Simulation summary

When YB3O6 in P6_3/m is calculated with HSE06 hybrid DFT, the computed bandgap is 6.05 eV.

When TlAgSb2Te4 in R-3m is calculated with HSE06 hybrid DFT, the computed bandgap is 0.57 eV.

We ran r2SCAN meta-GGA on VFeP in F-43m and found that its computed bandgap is 0.58 eV.

We ran DD-RSH-CAM with spin-orbit coupling on Tl2Hg3S4 in C2/c and found that its computed bandgap is 2.37 eV. Experimentally, it has an optical gap of 2.05 eV (at an unstated temperature).

We ran r2SCAN+rVV10 on PbZrCl2 in P-3m1 and found that its computed bandgap is 0.00 eV.

We ran HSE06 hybrid DFT on CsInSe2 in I4/mcm and found that its computed bandgap is 2.70 eV. Measurements on CsInSe2 (phase not stated) find a band gap of 2.81 eV.

When Tl6SeCl4 in P4/mnc is calculated with G0W0 with spin-orbit coupling, the computed bandgap is 2.34 eV.

When Rb2TlInF6 in I4/m is calculated with HSE06 hybrid DFT, the computed bandgap is 5.34 eV.

We ran GW (G0W0 from r2SCAN) on LaBiOS2 in P21/m (start: r²SCAN) and found that its computed bandgap is 1.41 eV. In the lab, LaBiOS2 (tetragonal layered, CeOBiS2 type, P4/nmm) shows a band gap of 1.0 eV (powder, diffuse reflectance).

We ran r2SCAN+rVV10 on KGeBr2F in P21/m and found that its computed bandgap is 3.72 eV.

When Cs3H(SH)2 in P4/mmm is calculated with HSE06 hybrid DFT, the computed bandgap is 3.91 eV.

When Na2LiPr3Cl12 in P3 is calculated with HSE06 hybrid DFT (remark: 4f levels left out), the computed bandgap is 5.75 eV.

When ZrMnSi in Pnma is calculated with r2SCAN meta-GGA, the computed bandgap is 0.00 eV.

When LiTaS3 in R3c is calculated with DD-r2SCANH with spin-orbit coupling, the computed bandgap is 1.44 eV.

When Ba3TiNb2O10 in Cmcm is calculated with HSE06 hybrid DFT, the computed bandgap is 2.77 eV.

We ran HSE06 hybrid DFT on AgCdF3 in R3c and found that its computed bandgap is 3.13 eV.

When Na2Ge2Se5 in Cmcm is calculated with r2SCAN+rVV10, the computed bandgap is 2.02 eV.

We ran r2SCAN meta-GGA on ThOSe in P4/nmm and found that its computed bandgap is 1.23 eV. As measured, ThOSe (P4/nmm) has a band gap of 1.65 eV (single crystal, single-crystal optical absorption).

We ran HSE06 hybrid DFT on Rb7NbAs4 in Pmn2_1 and found that its computed bandgap is 1.59 eV. Measurements on it find a band gap of 1.8 eV.

When LiCo3O4 in Cmmm is calculated with r2SCAN+U, the computed bandgap is 0.68 eV.

We ran r2SCAN meta-GGA on AgAuS in Fddd and found that its computed bandgap is 0.64 eV.

When LuWSe2Br3 in C2 is calculated with HSE06 hybrid DFT, the computed bandgap is 1.86 eV.

When Pb5Re2O12 in P-1 is calculated with DD-r2SCANH with spin-orbit coupling, the computed bandgap is 3.92 eV.

When Ag2HgBr4 in I-4 is calculated with DD-r2SCANH with spin-orbit coupling, the computed bandgap is 3.12 eV.